Calculated properties

When zinc-blende CdSe in #216 is calculated with DFT (PBEsol), the Voigt–Reuss–Hill shear modulus is 15.38 GPa, the Young's modulus E in the Hill approximation is 42.02 GPa, the elastic modulus C11 is 63.92 GPa, the elastic modulus C12 is 46.36 GPa, the elastic modulus C44 is 22.39 GPa and the highest zone-center phonon frequency of the computed cell is 182.7 cm^-1. Experiment gives CdSe (F-43m) a Young's modulus of 53 GPa (film, on GaSb (211)B substrate, nanoindentation). Experiment gives CdSe (P63mc) a shear modulus of 15.3 GPa. When hexagonal La2O2S (8 GPa) is calculated with DFT (PBEsol), the harmonic average of the effective mass of holes over crystal directions is 1.579 m₀, the Voigt–Reuss–Hill shear modulus is 59.73 GPa, the Young's modulus E in the Hill approximation is 157.2 GPa, the elastic modulus C11 is 217.8 GPa and the elastic modulus C12 is 118.5 GPa. We ran r2SCAN+rVV10 on wurtzite AlN in #186 (+2% equibiaxial strain in (0001)) and found that its CBM effective mass is 0.30 m₀. When V in Im-3m is calculated with r2SCAN meta-GGA, the D(E) averaged from about 0.4 eV below to about 0.4 eV above EF is 1.508 states/eV per atom. We ran PBE0@PBE on rutile MgF2 in P42/mnm and found that its theoretical electronic band gap is 10.1 eV. In the lab, it shows a band gap of 12.2 eV. We ran rev-vdW-DF2 on hexagonal graphite (C) (-0.5% equibiaxial strain in (0001)) and found that its elastic modulus C44 is 2.40 GPa, its total energy per atom referenced to zero strain is 2.033 meV/atom, its mean in-plane stress σ∥ (positive = tensile) is -6.421 GPa and its Poisson's ratio (Hill) is 0.218. In the lab, unstrained C (graphite, P63/mmc) shows a C44 of 3.9 GPa (single crystal, basal-plane shear modulus) and a Poisson's ratio of 0.31 (polycrystal, 298 K, isotropic graphite, extrapolated to zero porosity). We ran WC on Nb2HfC in #194 and found that its D(E) averaged from about 0.2 eV below to about 0.2 eV above EF is 0.990 states/eV per atom. We ran GW (G0W0 from PBE) on AlBAs2 in #115 (under biaxial strain of +2% in the (001) plane, other dimensions fixed) and found that its theoretical direct gap Eg,dir is 1.286 eV. When ordered ScSe0.25S0.75 in #221 is calculated with optB88-vdW, the theoretical electronic band gap is 0.0 eV. We ran DFT (PBE) on cubic SrCl2 (1.5 GPa) and found that its theoretical electronic band gap is 5.4 eV. Experimentally, SrCl2 (Fm-3m) at ambient pressure has a band gap of 7.5 eV (Cl K and L2). We ran RPBE on purple plague (AuAl2) in Fm-3m and found that its D(E) averaged from about 0.2 eV below to about 0.2 eV above EF is 0.303 states/eV per atom, its average band velocity magnitude at EF is 10.89 10⁵ m/s, its isotropically averaged Drude plasma energy is 7.603 eV and its direction-averaged ρλ is 10.14 10⁻¹⁶ Ω m². When ordered Na0.25Li0.75F in #221 is calculated with DFT (PBEsol), the bulk modulus is 66 GPa. We ran DFT (PBEsol) on rock-salt BaS (under biaxial strain of +1.5% in the (111) plane, other dimensions fixed) and found that its harmonic average of the effective mass of holes over crystal directions is 0.558 m₀, its total energy per atom referenced to zero strain is 4.283 meV/atom and its mean in-plane stress σ∥ (positive = tensile) is 1.484 GPa. We ran DFT (PBEsol) on ordered Sn0.25Si0.75 in #42 (+1% equibiaxial strain in (001)) and found that its polycrystalline shear wave velocity is 3.222 km/s and its Debye temperature from elastic wave velocities is 366.2 K. When W2CSi in #25 is calculated with SCAN, the D(E) averaged from about 0.2 eV below to about 0.2 eV above EF is 0.449 states/eV per atom and the average band velocity magnitude at EF is 3.625 10⁵ m/s. We ran r2SCAN meta-GGA on Si2CSn in Fmm2 (+2% uniaxial strain along [001], other dimensions held) and found that its total energy per atom referenced to zero strain is 4.173 meV/atom and its uniaxial tensile stress (negative in compression) is 3.636 GPa. We ran optB88-vdW on rock-salt SnAs (4.5 GPa) and found that its V/N is 24 Å3/atom. When AlBN2 in #115 is calculated with DFT (PBEsol), the Voigt–Reuss–Hill shear modulus is 178.4 GPa, the Young's modulus E in the Hill approximation is 438.2 GPa, the elastic modulus C11 is 565.1 GPa, the elastic modulus C12 is 42.67 GPa and the elastic modulus C13 is 173.2 GPa. When ZrV in Pm-3m is calculated with DFT-LDA, the magnetic moment per atom is 0.5 Bohr magnetons per atom. When α-Sc (uniaxial strain ε = -3% along [0001]) is calculated with PET-OMAD-S (machine-learned potential), the total energy per atom referenced to zero strain is 4.231 meV/atom and the uniaxial tensile stress (negative in compression) is -2.178 GPa. We ran AM05 on TiTa2Al in #123 (in the unit cell of TiW2Al) and found that its D(E) averaged from about 0.2 eV below to about 0.2 eV above EF is 0.965 states/eV per atom and its average band velocity magnitude at EF is 3.063 10⁵ m/s. When CuAgI2 in #115 is calculated with DFT (PBE), the bulk modulus is 31 GPa. We ran r2SCAN meta-GGA on NaNCO in #160 (-1.2% equibiaxial strain in (0001)) and found that its εzz (z normal to the (0001) plane) is 0.554 %. When calcite CaCO3 in R-3c is calculated with DFT (PBEsol), the V/N is 12 Å3/atom. When CaCO3 (R-3c) is measured, the volume is 12.26 Å³/atom (diffraction).